Computed values

[PET-OMat-S (machine-learned potential)] O8SiSnZn4 in I-4, no. 82, (110) plane strained biaxially by -0.5%: atomic volume = 13 Å3/atom
[DFT (PBEsol)] ZrSi3O8 in P-4m2, -1.5% biaxial strain in the (001) plane: strain perpendicular to the (001) plane = 2.042 %
[WC] gold dioxide in Fm-3m, no. 225: electronic density of states near the Fermi level (within about 0.2 eV) = 0.829 states/eV per atom, Fermi velocity averaged over the Fermi surface = 3.232 10⁵ m/s
[DFT (PBE)] Be2ClN2Y in P-6m2, no. 187 (remark: without LO-TO splitting): highest Γ-point phonon frequency = 801 cm-1
[r2SCAN meta-GGA] nickelous oxide in P4_2/mmc, no. 131, +2% [100] uniaxial strain, lateral dimensions fixed (remark: without LO-TO splitting): highest Γ-point phonon frequency = 693 cm-1 [experiment: unstrained NiO (R-3m): highest zone-centre phonon 398.6 cm⁻¹ (295 K, infrared reflectivity)]
[EAM (force field)] TiW in Cmmm, no. 65, uniaxial strain ε = -3% along [010]: strain energy per atom = 11.89 meV per atom, axial stress under uniaxial loading (tensile positive) = -7.524 GPa
[DFT (PBE)] AlGa4P5 in I-4m2, no. 119: hole effective mass mh* harmonically averaged over directions = 0.230 m₀, G_Hill = 50.32 GPa, Young's modulus E in the Hill approximation = 124.2 GPa, C11 = 153.8 GPa, C12 = 26.01 GPa
[DFT (PBE)] Cl4MnNa2 in Pbam, no. 55, uniaxial strain ε = -3% along [001]: distance from Mn to its farthest first-shell neighbor = 2.573 Å, average transverse strain = 0.918 %
[DFT-LDA] hafnium(IV) silicate in P-42_1m, no. 113, pressurized to 2.5 GPa: electron band mass = 1.30 m₀
[DFT-LDA] AlAs3Ga2 in P3m1, no. 156, lattice fixed to that of In2AlAs3: lowest zone-centre optic mode frequency (negative when imaginary) = 59.72 cm-1
[vdW-DF-cx] Al4CuPt in P4/mmm, no. 123: theoretical bandgap = 0.0 eV
[HSE06 hybrid DFT] O2PbSn in P4mm, no. 99, (001) plane strained biaxially by -4.5%: theoretical bandgap = 0.5 eV
[DFT (PBEsol)] Cd2SbVAs4 in Pmm2 (remark: without LO-TO splitting): highest Γ-point phonon frequency = 347 cm-1
[r2SCAN+SOC] BiKO2 in R-3m, no. 166, lattice fixed to that of RbBiO2: theoretical direct band gap = 1.781 eV
[SevenNet-0 (machine-learned potential)] AlGaIn2Sb4 in Cm, no. 8: E_f = -0.1 eV per atom
[r2SCAN meta-GGA] BiFeO3 in R3c (remark: not the ground state): electronic density of states near the Fermi level (within about 0.2 eV) = 0.299 states/eV per atom, spin polarisation near the Fermi level = -27.62 %, maximum atom-resolved spin moment = 4.004 μ_B [experiment: ordered moment 3.75 μB (R3c, for Fe)]